Simulation summary

Q: What does PBEsol give for Pb$_{3}$Zn$_{2}$S$_{3}$Se$_{2}$ in Cm, #8?
A: The hole mass (harmonic mean over directions) is 0.659 m_e.

In experiments on CdSe (F-43m), the band gap is 1.7 eV (sphalerite, 300 K, direct).
Task: estimate the GW (G0W0@PBE) result for zinc-blende CdSe.
Answer: calculated smallest direct gap 1.421 eV

Task: estimate the PBE result for RhCo in Fd$\bar{3}$m, #227.
Answer: formation energy 0.07 eV per atom

In the lab, Cd3P2 (P42/nmc) shows a formation enthalpy of -27.4 kcal/mol (298 K).
Q: What does r²SCAN give for Cd$_{3}$P$_{2}$ in Pn$\bar{3}$m, #224?
A: The formation energy is 0.07 eV per atom.

Q: What does GW (G0W0@PBE) give for cubic SrF$_{2}$ in Fm$\bar{3}$m, #225?
A: The calculated band gap is 9.95 eV.

Q: What does PBEsol give for a two-dimensional (2D) nanosheet of ordered ZrS$_{0.5}$SeTe$_{0.5}$ (biaxially strained in plane by -1%)?
A: The calculated band gap is 0.00 eV.

Experiment gives Al2Cu (I4/mcm) a volume of 14.96 Å³/atom (diffraction).
Task: estimate the PBE result for fluorite-type Al$_{2}$Cu in Fm$\bar{3}$m, #225.
Answer: volume 16.2 Å³ per atom

In the lab, Mg0.5Zn0.5O (alloy) shows a band gap of 4.5 eV (film, metastable solid solution).
Q: What does HSEsol give for ordered Mg$_{0.5}$Zn$_{0.5}$O in P$\bar{4}$m2, #115 (external pressure of 5 GPa)?
A: The calculated band gap is 3.72 eV.

Task: estimate the SCAN result for ordered PbZr$_{0.5}$Ti$_{0.5}$O$_{3}$ in I4mm, #107 ((001) plane strained biaxially by +2%) (remark: doubtful).
Answer: mean electron effective mass 0.94 electron masses

Q: What does r²SCAN give for ordered Sn$_{0.25}$Ge$_{0.75}$O$_{2}$ in P2, #3 (uniaxial strain ε = +1% along [001])?
A: The mean electron effective mass is 0.22 electron masses.

Task: estimate the PBEsol result for LiCrNbO$_{4}$ in P4$_{3}$22, #95.
Answer: formation energy -2.19 eV per atom

Task: estimate the PBE+D3(BJ) result for a two-dimensional (2D) nanosheet of ordered W$_{0.25}$Mo$_{0.75}$Se$_{0.25}$Te$_{1.75}$.
Answer: formation energy -0.17 eV per atom

In the lab, unstrained GaSb (F-43m) shows a density of 5.6137 g/cm³ (single crystal, 298 K).
Q: What does PBE give for zinc-blende GaSb in F-43m (-0.75% uniaxial strain along [110])?
A: The density is 5.318 g/cm³, the mean distance to the nearest neighbour is 2.685 Å, the shortest distance from Ga to its first shell of neighbours is 2.685 Å, the longest distance from Ga to its first shell of neighbours is 2.690 Å and the mean transverse strain is 0.188 %.

Task: estimate the PBE0@PBE result for Zn2SO4 in P2/c (+1.5% biaxial strain in the (001) plane).
Answer: calculated smallest direct gap 4.881 eV

Task: estimate the mBJ result for ordered Hg$_{0.5}$Zn$_{0.5}$Te$_{0.25}$Se$_{0.75}$ in Fmm2, #42.
Answer: calculated band gap 0.89 eV

Task: estimate the revTPSS result for Pt4AgLiIn2 in P4/mmm (on the lattice of Pt4AgCuIn2).
Answer: density of states within about 0.2 eV of the Fermi level 0.262 states/eV per atom